{"compound": "trigonal InAlSbAs", "space_group": "P3m1, trigonal", "system": "superlattice, 2/2 stacking", "method": "r²SCAN", "D_calc [g/cm³]": 4.871, "mean nearest-neighbor separation [Å]": 2.604, "unit-cell edge length a [Å]": 4.320, "length of lattice vector c [Å]": 14.28, "mean nearest-neighbour (NN) distance of arsenic for a coordination number of 4 [Å]": 2.607, "mean nearest-neighbour (NN) distance of antimony for a coordination number of 4 [Å]": 2.712}
{"compound": "tetragonal MnPdNi2", "space_group": "I-4m2, tetragonal", "method": "PBEsol", "remark": "not the ground state", "D_calc [g/cm³]": 9.586, "mean nearest-neighbor separation [Å]": 2.575, "unit-cell edge length a [Å]": 3.642, "length of lattice vector c [Å]": 7.282, "mean nearest-neighbour (NN) distance of palladium for a coordination number of 12 [Å]": 2.575}
{"compound": "monoclinic Be4IBr6Cl", "space_group": "Pm, monoclinic", "system": "superlattice, 1/1 stacking", "method": "r²SCAN+D3(BJ)", "D_calc [g/cm³]": 3.458, "mean nearest-neighbor separation [Å]": 2.168, "unit-cell edge length a [Å]": 5.591, "lattice parameter b [Å]": 5.537, "length of lattice vector c [Å]": 10.51, "β (conventional cell) [deg]": 90.16}
{"compound": "trigonal La2Br3Cl3", "space_group": "P-3, trigonal", "system": "superlattice, 2/2 stacking", "method": "r²SCAN", "D_calc [g/cm³]": 4.420, "mean nearest-neighbor separation [Å]": 2.985, "unit-cell edge length a [Å]": 7.798, "length of lattice vector c [Å]": 8.903, "mean nearest-neighbour (NN) distance of bromine for a coordination number of 3 [Å]": 3.114, "mean nearest-neighbour (NN) distance of chlorine for a coordination number of 3 [Å]": 2.982}
{"compound": "orthorhombic Ag2InGaSe4", "space_group": "P222_1, orthorhombic", "system": "superlattice, 2/2 stacking", "method": "r²SCAN", "D_calc [g/cm³]": 5.617, "mean nearest-neighbor separation [Å]": 2.527, "unit-cell edge length a [Å]": 6.097, "lattice parameter b [Å]": 11.47, "length of lattice vector c [Å]": 6.056, "mean nearest-neighbour (NN) distance of indium for a coordination number of 4 [Å]": 2.602}
{"compound": "rhombohedral PdRh", "space_group": "R-3m, rhombohedral", "system": "superlattice, 2/2 stacking", "method": "PBEsol", "D_calc [g/cm³]": 12.41, "mean nearest-neighbor separation [Å]": 2.664, "unit-cell edge length a [Å]": 2.709, "length of lattice vector c [Å]": 26.45, "mean nearest-neighbour (NN) distance of palladium for a coordination number of 12 [Å]": 2.724, "mean nearest-neighbour (NN) distance of rhodium for a coordination number of 12 [Å]": 2.688}
{"compound": "rhombohedral Bi2ScAlO6", "space_group": "R3m, rhombohedral", "system": "superlattice, 1/1 stacking", "method": "PBEsol", "D_calc [g/cm³]": 7.703, "mean nearest-neighbor separation [Å]": 1.984, "unit-cell edge length a [Å]": 5.564, "length of lattice vector c [Å]": 14.13, "mean nearest-neighbour (NN) distance of aluminum for a coordination number of 6 [Å]": 1.919, "mean nearest-neighbour (NN) distance of scandium for a coordination number of 6 [Å]": 2.089}
{"compound": "orthorhombic FeCoPt3PdNi2", "space_group": "Pmm2, orthorhombic", "system": "superlattice, 2/2 stacking", "method": "PBE", "D_calc [g/cm³]": 14.15, "mean nearest-neighbor separation [Å]": 2.612, "unit-cell edge length a [Å]": 3.756, "lattice parameter b [Å]": 3.834, "length of lattice vector c [Å]": 15.05, "mean nearest-neighbour (NN) distance of iron for a coordination number of 12 [Å]": 2.680}
{"compound": "trigonal Ta3Ti3BSi2", "space_group": "P31m, trigonal", "system": "superlattice, 2/2 stacking", "method": "PBE", "D_calc [g/cm³]": 9.207, "mean nearest-neighbor separation [Å]": 2.521, "unit-cell edge length a [Å]": 6.797, "length of lattice vector c [Å]": 6.792, "mean nearest-neighbour (NN) distance of titanium for a coordination number of 2 [Å]": 2.497, "mean nearest-neighbour (NN) distance of tantalum for a coordination number of 2 [Å]": 2.540}
{"compound": "rhombohedral B4AsPSb2", "space_group": "R3m, rhombohedral", "system": "superlattice, 2/2 stacking", "method": "PBEsol", "D_calc [g/cm³]": 5.366, "mean nearest-neighbor separation [Å]": 2.072, "unit-cell edge length a [Å]": 3.499, "length of lattice vector c [Å]": 68.76, "mean nearest-neighbour (NN) distance of arsenic for a coordination number of 4 [Å]": 2.108, "mean nearest-neighbour (NN) distance of phosphorus for a coordination number of 4 [Å]": 2.062}
{"compound": "rock salt ScN", "experimental value": "density = 4.21 g/cm³ (cubic, theoretical density), a = 4.44 Å (diffraction)", "method": "PBE", "D_calc [g/cm³]": 4.266, "mean nearest-neighbor separation [Å]": 2.256, "unit-cell edge length a [Å]": 4.511, "mean nearest-neighbour (NN) distance of scandium for a coordination number of 6 [Å]": 2.256}
{"compound": "orthorhombic LaYRh2As2", "space_group": "Pmm2, orthorhombic", "system": "superlattice, 2/2 stacking", "method": "r²SCAN", "D_calc [g/cm³]": 7.693, "mean nearest-neighbor separation [Å]": 2.657, "unit-cell edge length a [Å]": 4.096, "lattice parameter b [Å]": 4.105, "length of lattice vector c [Å]": 14.98, "mean nearest-neighbour (NN) distance of lanthanum for a coordination number of 12 [Å]": 3.204}
{"compound": "Co4NiPtCu2", "space_group": "P2/m", "system": "2 + 2 superlattice", "method": "PBEsol", "D_calc [g/cm³]": 11.26, "mean nearest-neighbor separation [Å]": 2.479, "unit-cell edge length a [Å]": 4.309, "lattice parameter b [Å]": 2.556, "length of lattice vector c [Å]": 16.56, "β (conventional cell) [deg]": 94.03}
{"compound": "tetragonal Th2SiGeTe2", "space_group": "P4/nmm, tetragonal", "system": "superlattice, 2/2 stacking", "method": "r²SCAN", "D_calc [g/cm³]": 8.344, "mean nearest-neighbor separation [Å]": 3.088, "unit-cell edge length a [Å]": 4.203, "length of lattice vector c [Å]": 36.95, "mean nearest-neighbour (NN) distance of silicon for a coordination number of 8 [Å]": 3.014, "mean nearest-neighbour (NN) distance of germanium for a coordination number of 8 [Å]": 3.031}
{"compound": "trigonal ZnMnSe2", "space_group": "P3m1, trigonal", "experimental value": "Zn0.5Mn0.5Se (alloy, wurtzite, P63mc): density = 4.7869 g/cm³ (X-ray density, X-ray diffraction)", "method": "PBE", "D_calc [g/cm³]": 4.654, "mean nearest-neighbor separation [Å]": 2.514, "unit-cell edge length a [Å]": 4.117, "length of lattice vector c [Å]": 13.53, "mean nearest-neighbour (NN) distance of selenium for a coordination number of 4 [Å]": 2.527}
{"compound": "tetragonal In2AlGaP4", "space_group": "P-4m2, tetragonal", "system": "superlattice, 2/2 stacking", "method": "PBEsol", "D_calc [g/cm³]": 4.125, "mean nearest-neighbor separation [Å]": 2.417, "unit-cell edge length a [Å]": 3.998, "length of lattice vector c [Å]": 22.68, "mean nearest-neighbour (NN) distance of gallium for a coordination number of 4 [Å]": 2.384, "mean nearest-neighbour (NN) distance of aluminum for a coordination number of 4 [Å]": 2.381}
{"compound": "FeCoPdPtB4", "space_group": "Pm", "system": "1 + 1 superlattice", "method": "LDA", "D_calc [g/cm³]": 10.79, "mean nearest-neighbor separation [Å]": 1.958, "unit-cell edge length a [Å]": 3.892, "lattice parameter b [Å]": 3.040, "length of lattice vector c [Å]": 5.980, "β (conventional cell) [deg]": 90.06}
{"compound": "trigonal Cd2MnNiS4", "space_group": "P3m1, trigonal", "system": "superlattice, 1/1 stacking", "method": "PBE", "D_calc [g/cm³]": 4.323, "mean nearest-neighbor separation [Å]": 2.388, "unit-cell edge length a [Å]": 3.982, "length of lattice vector c [Å]": 13.06, "mean nearest-neighbour (NN) distance of nickel for a coordination number of 4 [Å]": 2.322, "mean nearest-neighbour (NN) distance of manganese for a coordination number of 4 [Å]": 2.418}
{"compound": "Sc2Ag4MgAl", "space_group": "P4/nmm", "system": "2 + 2 superlattice", "method": "PBEsol", "D_calc [g/cm³]": 6.674, "mean nearest-neighbor separation [Å]": 2.830, "unit-cell edge length a [Å]": 4.639, "length of lattice vector c [Å]": 13.24, "mean nearest-neighbour (NN) distance of aluminum for a coordination number of 8 [Å]": 2.821, "mean nearest-neighbour (NN) distance of magnesium for a coordination number of 8 [Å]": 2.879}
{"compound": "cubic Cs2WBr6", "space_group": "Fm-3m, cubic", "experimental value": "a = 10.733 Å (diffraction)", "method": "PBEsol", "D_calc [g/cm³]": 5.251, "mean nearest-neighbor separation [Å]": 2.788, "unit-cell edge length a [Å]": 10.55, "mean Br NN distance [Å]": 2.518}
{"compound": "orthorhombic Cd3STeSe", "space_group": "Pmm2, orthorhombic", "system": "superlattice, 2/2 stacking", "method": "PBEsol", "D_calc [g/cm³]": 5.522, "mean nearest-neighbor separation [Å]": 2.595, "unit-cell edge length a [Å]": 4.351, "lattice parameter b [Å]": 13.06, "length of lattice vector c [Å]": 12.19, "mean nearest-neighbour (NN) distance of selenium for a coordination number of 4 [Å]": 2.651}
{"compound": "LiSbS2", "space_group": "P4/mmm", "method": "r²SCAN", "D_calc [g/cm³]": 4.040, "mean nearest-neighbor separation [Å]": 2.628, "unit-cell edge length a [Å]": 3.883, "length of lattice vector c [Å]": 5.256, "mean nearest-neighbour (NN) distance of antimony for a coordination number of 6 [Å]": 2.706}
{"compound": "rhombohedral HgZnSeS", "space_group": "R3m, rhombohedral", "system": "superlattice, 1/1 stacking", "method": "PBE", "D_calc [g/cm³]": 6.219, "mean nearest-neighbor separation [Å]": 2.489, "unit-cell edge length a [Å]": 4.112, "length of lattice vector c [Å]": 20.62, "mean nearest-neighbour (NN) distance of selenium for a coordination number of 4 [Å]": 2.610, "mean nearest-neighbour (NN) distance of sulfur for a coordination number of 4 [Å]": 2.486}
{"compound": "tetragonal Ti4Ag2LiCu", "space_group": "P4mm, tetragonal", "system": "superlattice, 2/2 stacking", "method": "PBE", "D_calc [g/cm³]": 5.925, "mean nearest-neighbor separation [Å]": 2.759, "unit-cell edge length a [Å]": 2.898, "length of lattice vector c [Å]": 31.89, "mean nearest-neighbour (NN) distance of copper for a coordination number of 14 [Å]": 2.933, "mean nearest-neighbour (NN) distance of lithium for a coordination number of 14 [Å]": 3.104}
{"compound": "tetragonal Mg2ZnCdTe4", "space_group": "P-4m2, tetragonal", "system": "superlattice, 3/3 stacking", "method": "PBEsol", "D_calc [g/cm³]": 4.748, "mean nearest-neighbor separation [Å]": 2.738, "unit-cell edge length a [Å]": 4.493, "length of lattice vector c [Å]": 38.30, "mean nearest-neighbour (NN) distance of cadmium for a coordination number of 4 [Å]": 2.803, "mean nearest-neighbour (NN) distance of zinc for a coordination number of 4 [Å]": 2.668}
{"compound": "monoclinic NaLiAs2Se4", "space_group": "Cm, monoclinic", "system": "superlattice, 1/1 stacking", "method": "PBEsol", "D_calc [g/cm³]": 4.591, "mean nearest-neighbor separation [Å]": 2.471, "unit-cell edge length a [Å]": 5.591, "lattice parameter b [Å]": 5.484, "length of lattice vector c [Å]": 11.72, "β (conventional cell) [deg]": 93.78}
{"compound": "hexagonal HgMgS2", "space_group": "P6_3mc, hexagonal", "method": "PBEsol", "D_calc [g/cm³]": 5.000, "mean nearest-neighbor separation [Å]": 2.477, "unit-cell edge length a [Å]": 4.092, "length of lattice vector c [Å]": 13.24, "mean nearest-neighbour (NN) distance of magnesium for a coordination number of 4 [Å]": 2.462}
{"compound": "monoclinic Zr2TaNbN4", "space_group": "P2_1/m, monoclinic", "system": "superlattice, 2/2 stacking", "method": "r²SCAN", "D_calc [g/cm³]": 9.406, "mean nearest-neighbor separation [Å]": 2.222, "unit-cell edge length a [Å]": 5.331, "lattice parameter b [Å]": 3.069, "length of lattice vector c [Å]": 11.05, "β (conventional cell) [deg]": 90.22}
{"compound": "rhombohedral Pb3CdS4", "space_group": "R-3m, rhombohedral", "method": "PBEsol", "D_calc [g/cm³]": 7.428, "mean nearest-neighbor separation [Å]": 2.864, "unit-cell edge length a [Å]": 4.087, "length of lattice vector c [Å]": 39.97, "mean nearest-neighbour (NN) distance of sulfur for a coordination number of 6 [Å]": 2.891}
{"compound": "Hg2MgZnS4", "space_group": "P3m1", "system": "1 + 1 superlattice", "method": "PBEsol", "D_calc [g/cm³]": 5.560, "mean nearest-neighbor separation [Å]": 2.429, "unit-cell edge length a [Å]": 4.019, "length of lattice vector c [Å]": 13.22, "mean nearest-neighbour (NN) distance of zinc for a coordination number of 4 [Å]": 2.388, "mean nearest-neighbour (NN) distance of magnesium for a coordination number of 4 [Å]": 2.443}
{"compound": "monoclinic La2MnCoSiGe", "space_group": "Pm, monoclinic", "system": "superlattice, 2/2 stacking", "method": "PBEsol", "D_calc [g/cm³]": 6.921, "mean nearest-neighbor separation [Å]": 2.561, "unit-cell edge length a [Å]": 7.085, "lattice parameter b [Å]": 4.083, "length of lattice vector c [Å]": 8.169, "β (conventional cell) [deg]": 90.00}
{"compound": "Zr3Nb3Hg2", "space_group": "R32", "system": "1 + 1 superlattice", "method": "PBEsol", "D_calc [g/cm³]": 10.19, "mean nearest-neighbor separation [Å]": 2.758, "unit-cell edge length a [Å]": 7.575, "length of lattice vector c [Å]": 9.378, "mean nearest-neighbour (NN) distance of zirconium for a coordination number of 14 [Å]": 3.134, "mean nearest-neighbour (NN) distance of niobium for a coordination number of 14 [Å]": 3.115}